- C10H12Cl2CuO6 (C2/c): r²SCAN+rVV10 V/N 9.9 Å3/atom
- CaRuF5 (No. 15): DFT-r2SCAN hole effective mass along [001] 2.3 m0
- In11Sn (P6/mmm): DFT-r2SCAN crystallographic density D_x 7.18 g/cc
- Sr2AgZn3 (No. 69): DFT-r2SCAN lightness in the CIE L*a*b* color space 85, a* 1, b* (CIELAB color) -2, chroma C* 2
- Ba2Sr7 (No. 164): DFT-r2SCAN C11 24.7 GPa, C12 7.3 GPa, C13 3.7 GPa, C33 26.5 GPa, C44 6.0 GPa, C14 4.1 GPa
- C18H18ClN3O4 (P1): r²SCAN+rVV10 V/N 9.5 Å3/atom [lab value: volume 9.96 Å³/atom (120 K, diffraction)]
- Ca2Au2GaAl3 (No. 8): DFT-r2SCAN maximum ρλ over the transport axes 30.5 ×10⁻¹⁶ Ω m²
- BaAgS2 (No. 123): r²SCAN+rVV10 reflectance dip wavelength 460 nm, R_min at the reflectivity dip 10 %